At the PET-OMat-S (machine-learned potential) level, orthorhombic Zr₂WSi₆ (space group C222) shows an atomic volume of 15.5 Å³ per atom.
At the r²SCAN level, orthorhombic RbCuZnSe₂ (space group Cmme) shows an atomic volume of 26.0 Å³ per atom.
At the r2SCAN+D3(BJ) level, trigonal ReMoSSe₃ (space group P3m1) shows an atomic volume of 19.5 Å³ per atom.
According to MACE-MPA-0+D3(BJ) (machine-learned potential), monoclinic HfOI₂ (space group Cm) has an atomic volume of 23.2 Å³ per atom.
At the PET-OMat-S (machine-learned potential) level, AlB2-type ScB₂ (space group P6/mmm) (+0.8% (0001) biaxial strain) shows an atomic volume of 10.2 Å³ per atom. When unstrained ScB2 (P6/mmm) is measured, the volume is 10.08 Å³/atom (diffraction).
At the MACE-MPA-0 (machine-learned potential) level, monoclinic AlNO₄ (space group P2₁) shows an atomic volume of 11.7 Å³ per atom.
At the GGA-PBEsol level, trigonal InGa₂N₃ (space group P3m1) (+2.4% (0001) biaxial strain) shows an atomic volume of 13.1 Å³ per atom.
At the PET-MAD-S 1.6+D3(BJ) (machine-learned potential) level, orthorhombic SiSe₂ (pressure: 0.5 GPa) shows an atomic volume of 27.1 Å³ per atom. Experiment gives SiSe2 (Ibam) at ambient pressure a volume of 28.28 Å³/atom (diffraction).
According to optB88-vdW, tetragonal ordered PdNi₂Zn₀.₅Cd₂.₅ (space group I4/mmm) (pressure: 6 GPa) has an atomic volume of 15.0 Å³ per atom.
According to r²SCAN, tetragonal Li₂TlPO₄ (space group I-42m) has an atomic volume of 12.5 Å³ per atom.
At the HSE06+D3(BJ) level, Sc3VO4Cl4 (space group Fmm2) shows an atomic volume of 17.4 Å³ per atom.
At the r²SCAN level, BaSnN2 (space group I-42d) shows an atomic volume of 18.5 Å³ per atom.
At the optB88-vdW level, orthorhombic BaZnO₂ (space group Cmcm) shows an atomic volume of 15.9 Å³ per atom. Measurements on BaZnO2 (P3121) find a volume of 16.84 Å³/atom (diffraction).
At the vdW-DF-cx level, Cd2Al (space group Cmmm) shows an atomic volume of 20.0 Å³ per atom.
According to r²SCAN, orthorhombic ordered Sn₀.₅Si₀.₅PbO₄ (space group Cmmm) has an atomic volume of 11.9 Å³ per atom.
At the rigid-ion Morse (force field) level, cubic Ba₂TiSnO₆ (space group Fm-3m) (pressure: 3 GPa) shows an atomic volume of 13.2 Å³ per atom.
At the DFT-LDA level, Cu2AuZn3 (space group P4/mmm) shows an atomic volume of 12.9 Å³ per atom.
According to HSE, hexagonal Ti₃ZnN₂ (space group P6₃/mmc) has an atomic volume of 11.8 Å³ per atom.
According to HSE, KLaTi2O6 (space group P4/mmm) has an atomic volume of 11.8 Å³ per atom.
According to PBE0+SOC, monoclinic ordered KLu₂Ta₀.₅Nb₀.₅O₆ (space group Cm) has an atomic volume of 13.5 Å³ per atom.
At the bond-order (force field) level, hexagonal ZnTe (space group P6₄22) (-2.4% (11-20) biaxial strain) (remark: doubtful: it relaxed to a cell whose proportions differ from the given one's by over 8%) shows an atomic volume of 24.2 Å³ per atom. In the lab, unstrained ZnTe (F-43m) shows a volume of 28.22 Å³/atom (diffraction).
At the PET-OMat-S (machine-learned potential) level, tetragonal V₂MnIr₃ (space group P4/mmm) shows an atomic volume of 14.1 Å³ per atom.
According to vdW-DF3-opt1, L12 Pd₃Sn (+2% (110) biaxial strain) has an atomic volume of 16.2 Å³ per atom. As measured, unstrained Pd3Sn (Pm-3m) has a volume of 15.71 Å³/atom (diffraction).
At the r²SCAN level, tetragonal WPtNi (space group I4mm) shows an atomic volume of 13.8 Å³ per atom.